Simulation summary

In experiments on bulk SiO2 (quartz, P3121), the band gap is 9.0 eV (approximate). The (0001) facet of low quartz (SiO₂) (d_slab = 7.3 Å) was studied in HSE06@PBE, where its theoretical band gap E_g equals 5.54 eV. Within hybrid DFT (HSE06), the (11-20) surface of Ge3Si [P3m1] (11.8 Å film, hydrogen-capped) is found to have a theoretical band gap E_g of 1.55 eV. Within PBE0@PBE, the (1 1 0) facet of magnesium cadmium oxide Mg₂CdO₃ [No. 139] (d_slab = 6.7 Å) is found to have a theoretical band gap E_g of 3.56 eV. Within WC, the (0 1 0) facet of hafnium tungsten oxide HfWO₄ [No. 47] (d_slab = 10.3 Å) is found to have a theoretical band gap E_g of 0.00 eV. In the lab, HfO2 (phase not stated) shows a band gap of 6.0 eV (gate oxide). Within GLLB-SC, rutile HfO₂ [No. 136] is found to have a theoretical band gap E_g of 7.01 eV. The (010) surface of HfNiGeSi [P21/m] (5.5 Å film) was studied in DFT (PBEsol), where its theoretical band gap E_g equals 0.00 eV. A 2D sheet of Mo3 Se1 Te7 W1 [No. 6] (N = 2 layers) was studied in PBE+D3(BJ), where its theoretical band gap E_g equals 0.00 eV. The (101̄0) facet of MgYAg intermetallic [No. 189] (d_slab = 19.6 Å) was studied in optB88-vdW, where its theoretical band gap E_g equals 0.00 eV. A 2D sheet of Ga4 S1 Se1 Te2 was studied in DFT (r2SCAN), where its theoretical band gap E_g equals 1.79 eV. Within HSE06@PBE, the (1 0 0) facet of thallium aluminum indium selenide Tl₂AlInSe₄ [No. 121] (d_slab = 4.0 Å) is found to have a theoretical band gap E_g of 1.67 eV. In experiments on bulk TiH2 (Fm-3m), the band gap is 0 eV (metallic, no gap). the δ-TiH₂ (1 1 0) surface [No. 225] (d_slab = 4.7 Å) was studied in DFT (PBE), where its theoretical band gap E_g equals 0.00 eV. Within WC, the (1 1 1) facet of sodium oxide Na₂O [No. 225] (d_slab = 9.6 Å) is found to have a theoretical band gap E_g of 1.73 eV. Within PBE0@PBE, the La1 O8 Si2 Ta1 (1 0 0) surface [No. 119] (d_slab = 3.4 Å) is found to have a theoretical band gap E_g of 4.54 eV. Measurements on bulk CuI (F-43m) find a band gap of 2.95 eV (298 K). Within r2SCAN+D3(BJ), a 2D sheet of copper iodide CuI [No. 156] (N = 2 layers) is found to have a theoretical band gap E_g of 2.39 eV. The (1 0 0) facet of scandium gallium oxide ScGaO₃ [No. 12] (d_slab = 6.3 Å) was studied in DFT (PBEsol), where its theoretical band gap E_g equals 3.65 eV. Within DFT (r2SCAN), Al1 As1 P1 Sc1 [No. 31] is found to have a theoretical band gap E_g of 0.00 eV.